First-principles data

## GeBi2Sb2Te7 in No. 164, under biaxial strain of -1.2% in the (0001) plane
rev-vdW-DF2 results
volume: 32.0 Å³/atom

## Al3AsSb2 in No. 44, under biaxial strain of +0.8% in the (001) plane
PET-OMat-S (machine-learned potential) results
volume: 28.1 Å³/atom

## TiO2(B) in C2/m
GFN1-xTB (tight binding) results
volume: 10.6 Å³/atom
experimental value: TiO2 (P42/mnm): volume = 10.38 Å³/atom (diffraction)

## MgN2 in I4/mmm
rev-vdW-DF2 results
volume: 10.1 Å³/atom

## SbNb2VO10 in Pm
DFT (r2SCAN) results
volume: 13.1 Å³/atom

## CdAl2HfO6 in P-3m1, -1.5% biaxial strain in the (0001) plane
DFT-LDA results
volume: 10.7 Å³/atom

## Ta3Si5 in No. 47
DFT (PBE) results
volume: 15.5 Å³/atom

## AlGaIn2Se6 in No. 146
DFT (PBE) results
volume: 24.1 Å³/atom

## NiZnAl2 in P21/m, +1% biaxial strain in the (010) plane
PET-OMat-S (machine-learned potential) results
volume: 14.4 Å³/atom

## Sn4SiGe5 in No. 44, +1.5% [010] uniaxial strain
MACE-MPA-0 (machine-learned potential) results
volume: 27.6 Å³/atom

## WFe2Pb3O9 in No. 164
PBE+U results
volume: 13.0 Å³/atom

## CdCaSi2O6 in No. 15
DFT-LDA results
volume: 11.8 Å³/atom

## GeSnO4 in No. 14
MACE-MPA-0 (machine-learned potential) results
volume: 11.1 Å³/atom

## Ni2PtFe in No. 10
DFT (PBEsol) results
volume: 12.0 Å³/atom

## TaFeSr2O6 in No. 123, +1% [100] uniaxial strain
DFT (r2SCAN) results
volume: 12.8 Å³/atom
experimental value: unstrained TaFeSr2O6 (P21/c): volume = 12.57 Å³/atom (diffraction)

## Sn2Si7C in P1, +1.2% biaxial strain in the (001) plane
DFT (PBEsol) results
remark: doubtful: it relaxed to a cell whose proportions differ from the given one's by over 8%
volume: 20.2 Å³/atom